Simulation summary

We ran DFT-PBE on SnF₂ in Fm3̄m, #225 and found that its cell volume per atom is 17.1 Å³/atom. In experiments on SnF2 (P212121), the volume is 18.11 Å³/atom (diffraction).
We ran DFT (LDA) on HfZr₃O₈ in P4/mmm, #123 (at 3 GPa) and found that its cell volume per atom is 10.4 Å³/atom.
We ran DFT-PBEsol on NbTiSr₂O₆ in Fm3̄m, #225 (+0.5% uniaxial strain along [110]) and found that its cell volume per atom is 12.4 Å³/atom.
When MgCdSSe in R3m (+1.5% uniaxial strain along [11-20]) is calculated with PET-OMat-S+D3(BJ) (machine-learned potential), the cell volume per atom is 25.5 Å³/atom.
We ran Stillinger-Weber (force field) on Cd₆S₃Se₂Te in Cm, #8 (-0.5% uniaxial strain along [001]) and found that its cell volume per atom is 27.1 Å³/atom.
We ran DFT-PBE on delta2-MoN (+2.25% biaxial strain in the (0001) plane) and found that its cell volume per atom is 10.4 Å³/atom. Measurements on unstrained MoN (P63mc) find a volume of 10.01 Å³/atom (diffraction).
When GaCoF₅ in Cmcm, #63 is calculated with PBE+U, the cell volume per atom is 13.0 Å³/atom.
When PbSi₅Ge₅C in Cm, #8 is calculated with revPBE, the cell volume per atom is 22.0 Å³/atom.
When TaTiSi₄ in C2/m, #12 (+1% biaxial strain in the (001) plane) is calculated with rSCAN, the cell volume per atom is 14.7 Å³/atom.
When L12 PtFe₃ (-1% biaxial strain in the (001) plane) is calculated with DFT (r2SCAN), the cell volume per atom is 13.2 Å³/atom. When unstrained PtFe3 (Pm-3m) is measured, the volume is 12.97 Å³/atom (diffraction).
When Co₆MoTi in P6̄m2, #187 (-2.4% biaxial strain in the (0001) plane) is calculated with DFT (r2SCAN), the cell volume per atom is 10.7 Å³/atom.
We ran DFT-PBE on Ga₂In₂SeTe₃ in Fmm2, #42 (at 6 GPa) and found that its cell volume per atom is 25.2 Å³/atom.